According to mBJ, AlB2N3 [Imm2] (strained +0.75% in shear between [010] and [001]) has a calculated direct gap Eg,dir of 4.735 eV.
According to DFT-PBEsol, Fe2Co4InAl [R-3m] (under biaxial strain of +1.2% in the (0001) plane) (remark: doubtful) has a D(E) averaged from about 0.2 eV below to about 0.2 eV above EF of 0.291 states/eV per atom and a spin polarization P close to the Fermi level of 47.78 %.
According to HSE06@PBE, MgCd3Se4 [Amm2] (-1.5% uniaxial strain along [100]) has a calculated direct gap Eg,dir of 1.644 eV.
According to DFT-PBEsol, Zn4TeSe3 [P-43m] has a mh* (harmonic average over directions) of 0.193 mₑ, a Hill-averaged shear modulus GH of 27.52 GPa, a VRH-averaged elastic modulus E of 71.75 GPa, a C11 of 84.23 GPa and a C12 of 49.22 GPa.
According to DFT-PBEsol, Pd3AuCu4 [Pmm2] (uniaxially strained by -3% along [001]) has a strain energy Es of 7.219 meV atom⁻¹.
At the DFT-PBEsol level, HfZrGe2O8 [P-4m2] shows a low-frequency dielectric constant of 13.
According to PET-MAD-S 1.6 (machine-learned potential), Al3P2As [Imm2] (under biaxial strain of +2.4% in the (001) plane) has a V/N of 22 Å³/atom.
At the RPBE level, NaAgClBr [R3m] (under biaxial strain of +0.75% in the (0001) plane) shows a strain energy Es of 0.321 meV atom⁻¹ and a direction-averaged in-plane stress σip (positive for tension) of 0.224 GPa.
At the DFT-PBE level, SrCuNiAs2 [I-4m2] shows a D(E) averaged from about 0.2 eV below to about 0.2 eV above EF of 0.446 states/eV per atom.
According to DFT-PBEsol, Ni8CO [P4/mmm] (+3% uniaxial strain along [001], other dimensions held) has an average nearest-neighbour interatomic distance of 1.995 Å, a shortest C nearest-neighbour distance of 1.820 Å and a maximum first-shell C–neighbour separation r_max of 1.850 Å.
At the PET-OMat-S (machine-learned potential) level, SnGe2SeTe2 [P-3m1] shows an enthalpy of formation of -0.2 eV per atom.
At the MACE-MPA-0 (machine-learned potential) level, vacancy-ordered double perovskite Cs2SnCl6 [Fm-3m] (+2.4% uniaxial strain along [001]) shows a V/N of 35 Å³/atom. Measurements on unstrained Cs2SnCl6 (Fm-3m) find a volume of 30.97 Å³/atom (diffraction).
According to DFT-r2SCAN, Sr4Co6O13 [Fmm2] has a net spin moment of 0.0 Bohr magnetons per atom.
According to GFN1-xTB (tight binding), HfTi3O8 [C2/m] (remark: doubtful) has an electron effective mass of 1.30 mₑ.
According to revTPSS, InGaAsSb [R3m] has a D(E) averaged from about 0.2 eV below to about 0.2 eV above EF of 0.096 states/eV per atom.
According to DFT-PBE, SiGe3 [P-4m2] (under biaxial strain of +3.6% in the (001) plane) has a strain energy Es of 21.37 meV atom⁻¹ and a direction-averaged in-plane stress σip (positive for tension) of 3.902 GPa.
According to PBE+D3(BJ), Sb2SSe2 [P3m1] (at 3 gigapascals) (remark: doubtful: the gap is so narrow that the bands may be inverted) has a mh* (harmonic average over directions) of 0.278 mₑ.
According to PBE+D3, InAl2N3 [Cm] (remark: doubtful) has a mh* (harmonic average over directions) of 1.105 mₑ.
According to revPBE+D3(BJ), bromargyrite (silver bromide) has a calculated direct gap Eg,dir of 3.063 eV. In the lab, AgBr (phase not stated) shows a smallest direct gap of 4.44 eV (4.2 K, exciton peak plus binding energy, optical absorption).
At the DFT-PBEsol level, AlB2-type magnesium diboride [P6/mmm] (remark: without LO-TO splitting) shows a highest Γ-point phonon frequency of 692 1/cm.
According to PBE+D3(BJ), 1T-TiSe2 [P-3m1] (remark: without LO-TO splitting) has a highest Γ-point phonon frequency of 313 1/cm.
According to PBE+D3(BJ), aluminum thiophosphate [P-42c] has a calculated direct gap Eg,dir of 2.765 eV.
According to GFN1-xTB (tight binding), rock-salt titanium nitride [Fm-3m] (uniaxially strained by -1% along [110]) has a V/N of 9 Å³/atom. As measured, unstrained TiN (Fm-3m) has a volume of 9.49 Å³/atom (diffraction).
At the DFT-PBEsol level, Sn3SiGe4 [Cm] (-0.5% biaxial strain in the (001) plane) shows a V/N of 26 Å³/atom.